I_Te (q = 0) in BiTeI [P3m1] (27-atom supercell) was studied in HSE, where its maximum local spin moment equals 0.043 μ_B.

Va_As (q = 0) (next to 1 Ga and 3 In) in In2GaAlAs4 [R3m] (32-atom supercell) was studied in r²SCAN, where its maximum local spin moment equals 0.099 μ_B.

Measurements on CuAlCr4S8 (F-43m) find an ordered moment of 2.2 μB (for Cr, 2 K, powder neutron diffraction). Within vdW-DF, CuAlCr4S8 [F-43m] is found to have a maximum local spin moment of 2.877 μ_B.

Within GGA-PBE, a neutral Mg vacancy in MgZnF4 [Cmmm] (under -2% of biaxial strain in the (001) plane ({001} on the underlying tetragonal axes), 24-atom cell) is found to have a maximum local spin moment of 0.199 μ_B.

Zn_Ga in InGaAl2O6 [R3] (1 out of 4) was studied in GGA-PBEsol, where its maximum local spin moment equals 0.095 μ_B.

Within HSE, FeNi3B4 [Pm] is found to have a maximum local spin moment of 2.241 μ_B.

Within r²SCAN, CoCO3 [R-3c] (remark: not the ground state) is found to have a maximum local spin moment of 2.713 μ_B.

Within HSE, the (11-20) surface of MnHgSeTe [P3m1] (8.8 Å film) (remark: not the ground state) is found to have a maximum local spin moment of 4.488 μ_B.